We ran r2SCAN on ordered Ag$_{2}$FeSnSe$_{3.5}$S$_{0.5}$ in Pm (at 2 GPa) and found that its lattice constant a is 6.819 Å, its lattice constant b is 8.078 Å, its lattice constant c is 7.241 Å, its density is 5.685 g/cm³, its mean distance to the nearest neighbour is 2.436 Å and its shortest distance from S to its first shell of neighbours is 2.294 Å.

When Si$_{2}$H$_{2}$Cl$_{4}$ in P2$_{1}$/c (at 4 GPa) is calculated with HSE06+D3, the lattice constant a is 6.706 Å, the lattice constant b is 5.956 Å, the lattice constant c is 7.801 Å, the density is 2.216 g/cm³, the mean distance to the nearest neighbour is 1.747 Å and the shortest distance from Si to its first shell of neighbours is 1.463 Å.

We ran HSE06+D3 on As$_{2}$S$_{2}$Se in R$\bar{3}$m (-0.75% biaxial strain in the (0001) plane) and found that its lattice constant a is 3.608 Å, its lattice constant c is 27.90 Å, its density is 4.639 g/cm³, its mean distance to the nearest neighbour is 2.526 Å, its shortest distance from As to its first shell of neighbours is 2.470 Å and its longest distance from As to its first shell of neighbours is 2.750 Å.

When Sr$_{2}$Fe$_{2}$OSe$_{2}$F$_{2}$ in I4/mmm (no spin) is calculated with PBEsol, the lattice constant a is 3.931 Å, the lattice constant c is 17.61 Å, the density is 6.088 g/cm³ and the mean distance to the nearest neighbour is 2.298 Å.

We ran HSE06 on ordered Pb$_{2}$CdSe$_{1.5}$Te$_{1.5}$ in Cm (at 4.5 GPa) and found that its lattice constant a is 14.10 Å, its lattice constant b is 4.285 Å, its lattice constant c is 12.05 Å, its density is 8.434 g/cm³, its mean distance to the nearest neighbour is 2.931 Å and its shortest distance from Cd to its first shell of neighbours is 2.803 Å.

Experiment gives unstrained CrS (NiAs type, P63/mmc) a = 3.46, c = 5.78 Å. Experiment gives unstrained CrS (hexagonal, P63/mmc) a density of 4.85 g/cm³. We ran PBEsol on chromium(II) sulfide in P6$_{3}$/mmc (-1.2% biaxial strain in the (0001) plane) and found that its lattice constant a is 3.256 Å, its lattice constant c is 5.710 Å, its density is 5.326 g/cm³, its mean distance to the nearest neighbour is 2.360 Å, its shortest distance from Cr to its first shell of neighbours is 2.360 Å and its longest distance from Cr to its first shell of neighbours is 2.360 Å.

We ran r2SCAN on Sr$_{2}$CdGeN in P2$_{1}$/m and found that its lattice constant a is 7.591 Å, its lattice constant b is 3.838 Å, its lattice constant c is 9.027 Å, its density is 4.975 g/cm³, its mean distance to the nearest neighbour is 2.433 Å and its β of the conventional cell is 108.2 °.

As measured, Ti3Ni4 (R-3) at ambient pressure has a = 11.24, c = 5.077 Å (diffraction). We ran r2SCAN on Ti$_{3}$Ni$_{4}$ in R$\bar{3}$ (at 9 GPa) and found that its lattice constant a is 10.99 Å, its lattice constant c is 4.940 Å, its density is 7.299 g/cm³, its mean distance to the nearest neighbour is 2.406 Å, its shortest distance from Ni to its first shell of neighbours is 2.396 Å and its longest distance from Ni to its first shell of neighbours is 3.029 Å.

We ran PBEsol on TeSe$_{3}$O in P1 (-1.5% biaxial strain in the (001) plane) and found that its lattice constant a is 3.999 Å, its lattice constant b is 6.147 Å, its lattice constant c is 9.841 Å, its density is 5.398 g/cm³, its mean distance to the nearest neighbour is 2.250 Å and its shortest distance from Se to its first shell of neighbours is 2.328 Å.

We ran HSE06 on ordered IrBiTe$_{0.25}$S$_{0.75}$ in R3 and found that its lattice constant a is 8.913 Å, its lattice constant c is 10.67 Å, its density is 12.41 g/cm³ and its mean distance to the nearest neighbour is 2.539 Å.

When Cd3Hg2S5 in Imm2 is calculated with HSE06, the lattice constant a is 4.178 Å, the lattice constant b is 20.87 Å, the lattice constant c is 5.910 Å, the density is 5.793 g/cm³, the mean distance to the nearest neighbour is 2.554 Å and the shortest distance from S to its first shell of neighbours is 2.551 Å.

When CaMnAs$_{2}$ in I4/mmm (at 1.5 GPa) is calculated with PBEsol, the lattice constant a is 3.852 Å, the lattice constant c is 20.45 Å, the density is 5.360 g/cm³, the mean distance to the nearest neighbour is 2.651 Å and the mean distance from the Ca site to its 8 nearest neighbours is 3.014 Å.

We ran r2SCAN on Ag$_{2}$FeCuP$_{2}$O$_{8}$ in P$\bar{4}$ (+3% uniaxial strain along [001]) and found that its lattice constant a is 5.494 Å, its lattice constant c is 6.270 Å, its density is 4.607 g/cm³, its mean distance to the nearest neighbour is 1.725 Å, its shortest distance from Fe to its first shell of neighbours is 1.966 Å and its longest distance from Fe to its first shell of neighbours is 1.966 Å.

When HfSn3S7Se in R3m (-1.6% biaxial strain in the (0001) plane) is calculated with HSE06, the lattice constant a is 7.326 Å, the lattice constant c is 18.08 Å, the density is 4.967 g/cm³, the mean distance to the nearest neighbour is 2.563 Å, the shortest distance from S to its first shell of neighbours is 2.545 Å and the longest distance from S to its first shell of neighbours is 2.568 Å.

We ran r²SCAN+D3(BJ) on AsO2 in Pmna (at 1.5 GPa) and found that its lattice constant a is 5.928 Å, its lattice constant b is 4.882 Å, its lattice constant c is 5.251 Å, its density is 4.673 g/cm³, its mean distance to the nearest neighbour is 1.786 Å and its shortest distance from As to its first shell of neighbours is 1.779 Å.

We ran HSE06 on CsMg$_{2}$Cd$_{2}$As$_{3}$ in P$\bar{4}$m2 and found that its lattice constant a is 4.499 Å, its lattice constant c is 10.93 Å, its density is 4.738 g/cm³, its mean distance to the nearest neighbour is 2.842 Å and its shortest distance from Cd to another atom is 2.663 Å.

In experiments on CuMnO2 (P-1), a = 5.575, b = 2.88, c = 5.893 Å (triclinic distorted delafossite, C-1 setting, 2 K, neutron powder diffraction, on the paper's own axes). In experiments on CuMnO2 (crednerite, C2/m), the density is 5.3 g/cm³. We ran r2SCAN on CuMnO2 in P-1 and found that its lattice constant a is 2.878 Å, its lattice constant b is 3.130 Å, its lattice constant c is 5.886 Å, its density is 5.446 g/cm³, its mean distance to the nearest neighbour is 1.855 Å and its shortest distance from Mn to its first shell of neighbours is 1.924 Å.

When ZrMnO$_{4}$ in P2$_{1}$/c is calculated with r2SCAN, the lattice constant a is 5.505 Å, the lattice constant b is 4.674 Å, the lattice constant c is 5.503 Å, the density is 5.306 g/cm³, the mean distance to the nearest neighbour is 1.923 Å and the β of the conventional cell is 111.7 °.

When ordered In$_{0.2}$Ga$_{0.8}$N in Cm (at 3 GPa) is calculated with r2SCAN, the lattice constant a is 10.74 Å, the lattice constant b is 3.229 Å, the lattice constant c is 7.944 Å, the density is 6.419 g/cm³, the mean distance to the nearest neighbour is 1.956 Å and the shortest distance from Ga to its first shell of neighbours is 1.921 Å.

We ran rev-vdW-DF2 on VTe2 in P63mc (at 1 GPa) and found that its lattice constant a is 3.568 Å, its lattice constant c is 13.26 Å, its density is 6.954 g/cm³, its mean distance to the nearest neighbour is 2.685 Å, its shortest distance from Te to its first shell of neighbours is 2.683 Å and its longest distance from Te to its first shell of neighbours is 2.689 Å.

We ran r2SCAN on V4CuNi3 in Fmm2 (+0.75% biaxial strain in the (001) plane) and found that its lattice constant a is 4.986 Å, its lattice constant b is 8.414 Å, its lattice constant c is 9.085 Å, its density is 7.727 g/cm³, its mean distance to the nearest neighbour is 2.488 Å and its shortest distance from Cu to its first shell of neighbours is 2.493 Å.

We ran PBE+U on Eu$_{4}$Pd$_{5}$P$_{5}$ in Cmcm and found that its lattice constant a is 4.185 Å, its lattice constant b is 31.55 Å and its lattice constant c is 8.554 Å.

When Sr2HfRuO6 in C2/m (at 10 GPa) is calculated with r2SCAN, the lattice constant a is 9.637 Å, the lattice constant b is 5.547 Å, the lattice constant c is 5.630 Å, the density is 7.471 g/cm³, the mean distance to the nearest neighbour is 2.073 Å and the mean distance from the Ru site to its 6 nearest neighbours is 1.958 Å.

We ran r2SCAN on Ba$_{4}$NiSbO$_{8}$ in Cmmm and found that its lattice constant a is 5.767 Å, its lattice constant b is 13.10 Å, its lattice constant c is 5.755 Å, its density is 6.554 g/cm³ and its mean distance to the nearest neighbour is 2.184 Å.